## tetragonal Pt6Si2P (I4/mmm), (001) surface
the study of adsorption in HSE06+D4 (starting from r2SCAN's structures) results
adsorption energy of H by HSE06+D4: -0.50 eV
adsorption energy of S by HSE06+D4: -0.27 eV
adsorption energy of H less that of S by HSE06+D4: -0.22 eV

## trigonal Sr3Mn2TiO9 (P-3m1)
r2SCAN results
largest atomic moment: 2.40 μB
magnetisation: 0.00 T
lead of parallel spins over the best other order: -72 meV per magnetic atom

## rhombohedral ordered NiGe0.5Si1.5 (R-3m)
r2SCAN results
shear modulus: 54 GPa
Young's modulus: 145 GPa

## monoclinic ordered Mg0.8Zn0.2O (C2/m)
a hybrid's calculation of manganese's light (HSE06 ΔSCF on r2SCAN+U's structure, scaled to measurement) results
energy of Mn²⁺'s emission: 1.66 eV

## monoclinic SiSe2 (P21/c)
r2SCAN+rVV10 results
magnetic moment: 0.00 μB/atom

## orthorhombic WPt2 (Cmcm), (100) surface
r2SCAN results
surface energy: 2.62 J/m2

## tetragonal CeBiHf6Si8O32 (I-4)
r2SCAN results
volume: 10.1 Å³/atom

## tetragonal Co3Ga4 (I-4m2), (001) surface, slab: large
r2SCAN results
adsorption energy of C by r2SCAN: 2.61 eV
adsorption energy of O by r2SCAN: -0.60 eV
adsorption energy of C less that of O by r2SCAN: 3.21 eV

## trigonal ScGaS3 (P3c1)
r2SCAN+rVV10 results
barrier to sliding: 0.44 meV/Å²

## Y2AuAlO5 (P-6m2)
r2SCAN results
volume: 13.8 Å³/atom

## tetragonal CsRb2Br2Cl (I4/mmm)
r2SCAN+rVV10 results
magnetic moment: 0.00 μB/atom

## orthorhombic ZnSiN2
HSE06 results
theoretical band gap: 4.90 eV

## Ag2HgSnSeS3 (Cm)
r2SCAN+rVV10 results
density: 5.90 g/cm³
energy above competing phases: 31 meV/atom
cohesive energy: 3.09 eV/atom

## tetragonal Ga4SnSb2Te (I-42m)
HSEsol results
theoretical least direct gap: 0.81 eV
density: 5.59 g/cm³
energy above competing phases: 19 meV/atom

## Pb2Ac2O7 (P21)
r2SCAN+rVV10 results
formation energy: -2.31 eV/atom

## trigonal K2Al2Sb2O9 (P-3c1)
r2SCAN results
volume: 13.2 Å³/atom

## Ca12Si3O16(OH)4 (P-4)
PBEsol results
theoretical least direct gap: 4.09 eV

## rhombohedral Al3MoO6 (R3), start: HSE06
G0W0@HSE06 results
band gap by G0W0 from HSE06: 4.94 eV
least direct gap within one spin by G0W0 from HSE06: 5.01 eV
splitting of the conduction edge between the spins by G0W0 from HSE06: 0.00 eV
splitting of the valence edge between the spins by G0W0 from HSE06: 0.00 eV

## Ni4SiTe7 (P3m1), (0001) surface, no spin
r2SCAN results
surface energy: 0.12 J/m2

## cubic ordered Mg0.75Zn0.25O (Pm-3m), put: acceptor, on: cation, density: 19, kelvin: 700, level: hse06-edges, depth: 0.41
py-sc-fermi, on r2SCAN's energies with HSE06's band edges results
remark: with a chosen level of 0.41 eV
log10 of the free holes per cm³ at 700 K: 18.4
Fermi level at 700 K, above the valence-band top: 0.39 eV

## YSiTe3 (P-1)
HSE06 results
theoretical band gap: 1.89 eV

## Cs2Cu4Te9 (R3)
r2SCAN+rVV10 results
shear modulus: 7 GPa
Young's modulus: 18 GPa

## trigonal KCuIr2O6 (P-31m)
r2SCAN results
remark: the magnetic order is undecided
largest atomic moment: 0.80 μB
magnetisation: 0.31 T
size of the spin polarisation at Fermi level: 100 %
lead of parallel spins over the best other order: 0.0 meV per magnetic atom

## rhombohedral ordered Ba0.5Ca0.5O (R-3m), element: O
r2SCAN results
energy of a vacancy of O in a face: 5.89 eV